First-principles data

Y-Cu-Al compound YCuAl3 in #107 by r²SCAN -> volumetric mass density 4.29 g cm⁻³, ΔE vs. competing phases -9 meV/atom, cohesive energy (E_coh) 4.25 eV atom⁻¹, total DOS at the Fermi energy 0.25 per eV per atom
RbOH·4H2O in #35 by r2SCAN+rVV10 -> theoretical energy band gap 5.00 eV
gadolinium tungsten oxide Gd2WO6 in #68 by r2SCAN+rVV10 -> V/N 13.2 A^3/atom
manganese iron fluoride Mn2Fe3F15 in #5 by a study of an altermagnet's splitting in HSE06 (with r2SCAN+U's k-mesh correction) (remark: from a coarse k-mesh) -> average altermagnetic spin splitting (HSE06) 0.147 eV
BLi3O3 in #167, no spin by GGA-PBE -> V/N 8.2 A^3/atom; vs observed: BLi3O3 (P21/c): volume = 8.74 Å³/atom (diffraction)
EuRhCuP2 in P4/nmm by r²SCAN -> heat of formation -0.92 eV atom⁻¹
O7P2Zr in #148 by r2SCAN+U -> volumetric mass density 2.76 g cm⁻³; vs observed: O7P2Zr (cubic, Pa-3): density = 3.135 g/cm³
silver vanadium fluoride Ag3V2F14 in #12 by r2SCAN+U (remark: the magnetic order is undecided) -> largest site-resolved magnetic moment 0.33 μ_B, magnetization 0.03 T, magnitude of the spin polarisation of the Fermi-level density of states 99 %, energy change from FM to the most stable non-FM ordering 1 meV per magnetic atom
BCsF2O3Zn2 in #155 by HSE -> theoretical energy band gap 5.36 eV
Sc4CoC2O in P63/mmc, double counting: fixed, kelvin: 600 by PBEsol+DMFT at 600 K with a fixed double counting, paramagnetic -> PM-state E_gap (DMFT) 0.0 eV, DMFT mass enhancement 1/Z 2.2, DMFT-calculated electronic heat capacity coefficient per f.u. 12.2 mJ/(mol K²), largest PM-state long-lived site magnetic moment along one axis calculated with DMFT 0.5 μ_B, largest DMFT instantaneous local moment m_inst along the spin quantisation axis 1.47 μ_B
sodium barium phosphide NaBaP in #189 by HSEsol -> theoretical energy band gap 1.46 eV
ClHMnO in #186 by r2SCAN+rVV10 -> volumetric mass density 3.37 g cm⁻³, cohesive energy (E_coh) 4.05 eV atom⁻¹